When rhombohedral SiTiN2 (space group R-3m) is calculated with PBEsol, the V/N is 8.4 Å³ per atom.
We ran PET-OMAD-S (machine-learned potential) on orthorhombic SnSr (space group Cmcm) and found that its V/N is 33.5 Å³ per atom. As measured, it has a volume of 34.25 Å³/atom (diffraction).
We ran MACE-MPA-0 (machine-learned potential) on rhombohedral KAsF6 (space group R-3m) and found that its V/N is 16.1 Å³ per atom. Experiment gives KAsF6 (R-3m) a volume of 14.11 Å³/atom (diffraction).
When cubic Zn3MgLi4As4 (space group P-43m) is calculated with PET-OMAD-S (machine-learned potential), the V/N is 17.6 Å³ per atom.
When orthorhombic CuIrNb2 (space group Pmm2) is calculated with r2SCAN, the V/N is 15.4 Å³ per atom.
When orthorhombic Ag3Pt (space group Pmmm) is calculated with EAM (force field), the V/N is 16.0 Å³ per atom.
When AlB2-type ZrB2 (-0.5% biaxial strain parallel to (10-10)) is calculated with MACE-MPA-0 (machine-learned potential), the V/N is 10.4 Å³ per atom. Experimentally, unstrained ZrB2 (P6/mmm) has a volume of 10.18 Å³/atom (diffraction).
When zinc-blende GaSb (under an applied pressure of 4 GPa) is calculated with MS2, the V/N is 26.8 Å³ per atom.
When rhombohedral Sb is calculated with LDA, the V/N is 28.9 Å³ per atom. As measured, it has a volume of 30.21 Å³/atom (299 K, diffraction).
We ran PET-MAD-S 1.6+D3(BJ) (machine-learned potential) on B2NP (space group P-4m2) (-1% biaxial strain in the (001) plane) and found that its V/N is 8.4 Å³ per atom.
We ran PBEsol on PtRu2 (space group P-3m1) and found that its V/N is 13.9 Å³ per atom.
When tetragonal Ta2Si (space group I4/mcm) is calculated with r2SCAN, the V/N is 16.0 Å³ per atom.
We ran CHGNet 0.3.0 (machine-learned potential) on orthorhombic NiB (space group Cmcm) and found that its V/N is 8.0 Å³ per atom. Experiment gives it a volume of 8.02 Å³/atom (diffraction).
When cubic In2Au (space group Fm-3m) is calculated with SevenNet-0 (machine-learned potential), the V/N is 25.0 Å³ per atom. Experiment gives it a volume of 22.91 Å³/atom (diffraction).
We ran LDA on trigonal Mg3Sb2 (space group P-3m1) and found that its V/N is 24.9 Å³ per atom. Experimentally, it has a volume of 26.18 Å³/atom (diffraction).
We ran rev-vdW-DF2 on bcc Rb and found that its V/N is 85.6 Å³ per atom. Experimentally, Rb (Im-3m) has a volume of 88.37 Å³/atom (77 K, diffraction).